Simulation summary

When FeCaOS (P6₃mc) is calculated with r²SCAN, the mean atomic volume is 17.0 A^3/atom. When it is measured, the volume is 17.29 Å³/atom (293 K, diffraction).

We ran r²SCAN on CaF2-type cobalt disilicide and found that its mean atomic volume is 12.5 A^3/atom. In the lab, it shows a volume of 12.87 Å³/atom (diffraction).

We ran r²SCAN on double perovskite RuLuBa₂O₆ and found that its mean atomic volume is 14.2 A^3/atom. In experiments on RuLuBa2O6 (Fm-3m), the volume is 14.15 Å³/atom (diffraction).

When Bi2Ru2O7 (Fd-3m) is calculated with r²SCAN, the mean atomic volume is 12.5 A^3/atom.

When L12 Ru₃Nb is calculated with r²SCAN, the mean atomic volume is 14.5 A^3/atom.

We ran r2SCAN+U on monoclinic potassium chromium trifluoride and found that its mean atomic volume is 14.6 A^3/atom. Experimentally, it has a volume of 14.55 Å³/atom (diffraction).

When CrNiF₆ (R3̄) is calculated with r2SCAN+U, the mean atomic volume is 11.7 A^3/atom.

When cerium fluorosulfide (P4/nmm) is calculated with r²SCAN, the mean atomic volume is 18.5 A^3/atom. When it is measured, the volume is 18.45 Å³/atom (diffraction).

When GeNb₃S₆ (P6₃/mcm) is calculated with r²SCAN, the mean atomic volume is 19.8 A^3/atom. Experimentally, GeNb3S6 (P63/mcm) has a volume of 19.47 Å³/atom (diffraction).

We ran r²SCAN on TaInSr₂O₆ (I4/m) and found that its mean atomic volume is 13.4 A^3/atom. Measurements on it find a volume of 13.68 Å³/atom (diffraction).

When chromium disilicide (I4/mmm) is calculated with r²SCAN, the mean atomic volume is 11.6 A^3/atom. As measured, CrSi2 (P6422) has a volume of 12.02 Å³/atom (diffraction).

We ran r²SCAN on PtYSr₂O₆ (P2₁/c) and found that its mean atomic volume is 13.8 A^3/atom.

When BiLa₃O₇ (Cmcm) is calculated with r²SCAN, the mean atomic volume is 15.7 A^3/atom.

When Fe₂Sr₃O₇ (I4/mmm) is calculated with r2SCAN+U, the mean atomic volume is 12.4 A^3/atom. In the lab, Fe2Sr3O7 (P4/mmm) shows a volume of 12.60 Å³/atom (diffraction).

When Ba3IrO6 (P4/mnc) is calculated with r²SCAN, the mean atomic volume is 16.8 A^3/atom.

We ran r2SCAN+rVV10 on orthorhombic CsPbBr3 (Pnma) and found that its mean atomic volume is 36.9 A^3/atom. Experimentally, it has a volume of 39.83 Å³/atom (diffraction).